Computed values

NaCu$_2$ in Fd$\bar{3}$m by HSE06 (remark: without LO-TO splitting) => highest optical phonon frequency at Γ 222 cm^-1
Ca2Hf3O8 in C2/m, +1.5% shear strain between [100] and [010] by r2SCAN+D3(BJ) => mean high-frequency relative permittivity 3.600, mean long-wavelength refractive index 1.897
TiPdS$_2$ in R$\bar{3}$m by HSE06 => ΔE$_f$ -1.08 eV per atom
Cd2Zn4Se3Te3 in P3m1 by r2SCAN+rVV10 => mean atomic volume 27.2 Å3/atom
HfTaGa in P4/nmm by PET-OMat-S (machine-learned potential) => mean atomic volume 18.8 Å3/atom
CuAu-ordered InCuS$_2$ by optB88-vdW => mean atomic volume 22.1 Å3/atom [experiment: InCuS2 (I-42d): volume 21.20 Å³/atom (diffraction)]
Sc$_6$O in P$\bar{3}$1m, at a pressure of 1.5 GPa by GGA-PBEsol (remark: without LO-TO splitting) => highest optical phonon frequency at Γ 389 cm^-1
ScIn$_2$N$_3$ in Imm2 by DD-RSH-CAM => calculated band gap E$_g$ 2.20 eV
BAl$_2$N$_3$ in Cc, ε$_{biax}$ = +2% in the (100) plane, all other strains zero by r²SCAN => ⟨d$_{NN}$⟩ 1.702 Å, shortest N nearest-neighbour distance 1.594 Å, longest N–neighbour distance in the first coordination sphere 1.919 Å
GaAlPBi in P3m1 by r²SCAN => mass per unit volume 5.448 g/cc, ⟨d$_{NN}$⟩ 2.470 Å, unit cell dimension a 4.145 Å, c-axis lattice parameter 6.895 Å, average nearest-neighbor distance at the 4-coordinate Bi site 2.667 Å
Ge$_3$C$_4$ in R3m by SCAN => density of states N(E) averaged over approximately E$_F$ ± 0.4 eV 0.115 states/eV per atom
ordered Sc$_{0.5}$Al$_{0.5}$N in Pmn2$_1$ by PET-OMAD-S (machine-learned potential) => mean atomic volume 12.2 Å3/atom
TaCo2B2 in I4/mmm by HSE06 => softest optical mode frequency at q = 0 (negative if unstable) 150.2 cm^-1
SnBi2Se2Te2 in R3m, -0.8% biaxial strain in the (0001) plane by rVV10 => unit cell dimension a 4.348 Å, c-axis lattice parameter 41.54 Å, mass per unit volume 6.957 g/cc, ⟨d$_{NN}$⟩ 3.003 Å, shortest Bi nearest-neighbour distance 2.922 Å, longest Bi–neighbour distance in the first coordination sphere 3.255 Å
RuSi in Pnma, with the lattice vectors of NiSi by TPSS => density of states N(E) averaged over approximately E$_F$ ± 0.2 eV 0.649 states/eV per atom
ScRhNiHg in F$\bar{4}$3m by vdW-DF-cx => calculated band gap E$_g$ 0.00 eV
ScSn$_3$C$_3$N in Pm by r²SCAN => ΔE$_f$ 0.17 eV per atom
Ta$_4$GaGe in I422 by PET-OMat-S (machine-learned potential) => frequency of the highest optical mode at Γ in the computed cell 294.0 cm^-1
Mo$_3$Cr in Immm, +1% biaxial strain parallel to (001) by r²SCAN => softest optical mode frequency at q = 0 (negative if unstable) 141.3 cm^-1
AuIn$_2$Pd$_2$Sb in R$\bar{3}$m by optB88-vdW (remark: doubtful: it includes the strain energy of another functional's geometry) => ΔE$_f$ -0.21 eV per atom
CuBiZrS$_4$ in Imma by GGA-PBEsol => softest optical mode frequency at q = 0 (negative if unstable) 38.86 cm^-1
PbB$_2$S$_2$OF$_2$ in Cm by r2SCAN+rVV10 => mean atomic volume 15.4 Å3/atom
ordered MgHf$_{0.5}$Zr$_{0.5}$N$_2$ in P2/m, ε$_{biax}$ = +3.6% in the (010) plane, all other strains zero by r²SCAN => calculated direct band gap 1.461 eV
ordered Mg$_{0.75}$Zn$_{0.25}$O in P$\bar{6}$m2, at a pressure of 1.5 GPa by WC => calculated band gap E$_g$ 2.37 eV